First-principles data

[r2SCAN] Cu3Al14S24 (Cm): atomic volume = 17.9 Å^3/atom
[r2SCAN+rVV10] CaLa2Bi2 (P4/mbm): atomic volume = 33.8 Å^3/atom
[r2SCAN+U] CoP3O9 (P2_12_12_1): atomic volume = 11.5 Å^3/atom
[r2SCAN+rVV10] RaMg2Sb2 (P-3m1): atomic volume = 33.4 Å^3/atom
[r2SCAN] Er2Al3Si2 (C2/m): atomic volume = 18.5 Å^3/atom; vs measured: volume 18.46 Å³/atom (diffraction)
[r2SCAN] LaRuPdGe2 (I-4m2): atomic volume = 19.0 Å^3/atom
[r2SCAN+rVV10] LaHoPdTe3 (P2_1/m): atomic volume = 28.8 Å^3/atom
[r2SCAN] K3VO2(SO4)2 (P2_1): atomic volume = 16.1 Å^3/atom
[r2SCAN] antiperovskite Ni3ZnN: atomic volume = 10.3 Å^3/atom
[r2SCAN+U] MgCoP2O7 (P-1): atomic volume = 10.9 Å^3/atom
[r2SCAN+U] Cs2NpB2O7 (C2/c): atomic volume = 17.4 Å^3/atom
[r2SCAN] CaScGe2 (Amm2): atomic volume = 21.6 Å^3/atom
[r2SCAN+U+rVV10] MnTeCl6 (C2/m): atomic volume = 27.4 Å^3/atom
[r2SCAN] Ca3Ru2O7 (P2/c): atomic volume = 12.1 Å^3/atom
[r2SCAN] CoPt3 (P6_3/mmc): atomic volume = 14.5 Å^3/atom; vs measured: CoPt3 (Pm-3m): volume 14.06 Å³/atom (diffraction)
[r2SCAN] ZrNb3Fe8 (R3m): atomic volume = 14.0 Å^3/atom